Computed values

DFT (r2SCAN) predicts that V₃Mn₄Al (space group Pmmm, orthorhombic) has a G of 83.7 GPa, a modulus of elasticity in tension of 196 GPa, a Poisson's ratio ν of 0.17, a crystallographic density D_x of 6.12 g/cc, a hydrostatic bulk modulus of 98.9 GPa and an elastic anisotropy (universal index) of 0.40.
DFT (r2SCAN) predicts that Fr₂TlZrOF₅ (space group I4mm, tetragonal) has an electron DOS effective mass of 2.0 mₑ, a N_C (300 K) of 7.1e+19 per cm³, a gap to the next-higher conduction band of 0.31 eV, a hole effective mass of 1.1 mₑ, a density-of-states mass m_d* for holes of 5.8 mₑ and a N_v at 300 K of 3.5e+20 per cm³.
r2SCAN+rVV10 gives La₂AgBi₄ (space group P4̄m2, tetragonal) a theoretical E_gap with SO coupling of 0.00 eV.
DFT (r2SCAN) gives Sc₃Cu₃Bi₄ (space group I4̄3d, cubic) a Bi 6p electron count per atom (filled states) of 3.9 and an occupied Bi 6p band center relative to the valence band maximum of -2.99 eV.
r2SCAN+rVV10 predicts that La₄RhTe₃ (space group P2/c, monoclinic) has a Te 5s electron count per atom (filled states) of 1.6, an occupied Te 5s band center relative to the Fermi level of -11.84 eV, a Te 5p electron count per atom (filled states) of 4.4 and an occupied Te 5p band center relative to the Fermi level of -3.58 eV.
DFT (r2SCAN) predicts that Cs₂Na₂ThO₄ (space group C2/m, monoclinic) has a conduction-band effective mass at 16° from the normal to the (001) plane of 0.45 mₑ, a b-axis electron effective mass of 0.54 mₑ and an electron m* at 16° relative to the a axis of 0.63 mₑ.
DFT (r2SCAN) predicts that La2Ni4SbP3 (space group P-4m2) has a formation enthalpy of -0.9 eV per atom.
DFT (r2SCAN) predicts that Ca₂RhB₁₀ (space group Pbam, orthorhombic) has an imaginary part of the dielectric constant due to interband transitions at 3 eV of 7.9 and an imaginary part of the dielectric constant due to interband transitions at 5 eV of 5.1.
DFT (r2SCAN) gives Pd₅Te (space group C2/m, monoclinic) a volume-normalized absorption cross section of a small nanosphere in water (400–700 nm) of 19 μm²/μm³ and a volume-normalized absorption cross section of a small nanosphere in water (700–1350 nm) of 4.7 μm²/μm³.
r2SCAN+U gives Cs₃Cu₂HgF₉ (space group C2, monoclinic) a shortest Cu–F distance of 1.87 Å, a shortest Hg–F distance of 2.25 Å and a shortest Cs–F distance of 2.96 Å.
r2SCAN+U predicts that MnSn₂O₆ (space group P4₂/mnm, tetragonal) has a Mn magnetic moment of 2.67 μ_B.
DFT (r2SCAN) gives Fe₃Ni₄Ir (space group C2/m, monoclinic) an elastic stiffness C46 of -6.6 GPa.
DFT (r2SCAN) predicts that Ti3Ta2Nb3 (space group Immm) has a Bader partial charge averaged over Ti sites of 0.81 e, a Bader partial charge averaged over Ta sites of -0.37 e and a Bader partial charge averaged over Nb sites of -0.56 e.
DFT (r2SCAN) predicts that Ti5Sn3P (space group P63/mcm) has a density of states at the Fermi energy including spin-orbit interaction of 0.56 per eV per atom.
DFT (r2SCAN) predicts that Y₂Cu₃Zn (space group Cm, monoclinic) has a volume of 18 Å^3/atom.
DFT (r2SCAN) predicts that Sr₂Al₇Sn (space group P4̄m2, tetragonal) has a Re ε_r at 633 nm wavelength of 2.4 and an imaginary part of the dielectric function at 633 nm of 33.
DFT (r2SCAN) gives Sr₂Cu₅Zn₄ (space group Fmmm, orthorhombic) a volume-normalized absorption cross section of a small nanosphere in water (400–700 nm) of 30 μm²/μm³ and a volume-normalized absorption cross section of a small nanosphere in water (700–1350 nm) of 3.8 μm²/μm³.
r2SCAN+rVV10 predicts that Ba₂BiAs₂ (space group Cmmm, orthorhombic) has a formation enthalpy of -1.0 eV per atom.
DFT (r2SCAN) gives VMo₂Pd₈ (space group C2/m, monoclinic) a Mo NQCC (absolute value) of 0.752 MHz and a highest nuclear quadrupole resonance frequency of molybdenum of 0.224 MHz.
r2SCAN+rVV10 predicts that RbPbScCl6 (space group P-31c) has a theoretical smallest direct gap including spin–orbit coupling (SOC) of 3.84 eV.
DFT (r2SCAN) predicts that Na2S5 (space group Pnma) has a volume of 23 Å^3/atom. As measured, it has a volume of 23.19 Å³/atom (diffraction).
DFT (r2SCAN) gives Mg₂TiPd₉ (space group P4/mmm, tetragonal) a reflectance dip wavelength of 450 nm and a reflectance at the dip minimum of 57 %.
hybrid DFT (HSE06) predicts that C₁₄H₁₆B₂FeO₄ (space group C2/m, monoclinic) has a theoretical minimum vertical gap between the valence and conduction bands of 4.76 eV and a theoretical E_gap with SO coupling of 4.72 eV.
r2SCAN+rVV10 gives C₉H₉NO₅S (space group P1̄, triclinic) an energy above hull (E_hull) of 201 meV atom⁻¹, an E_coh per atom of 4.94 eV per atom and a crystallographic density D_x of 1.75 g/cc.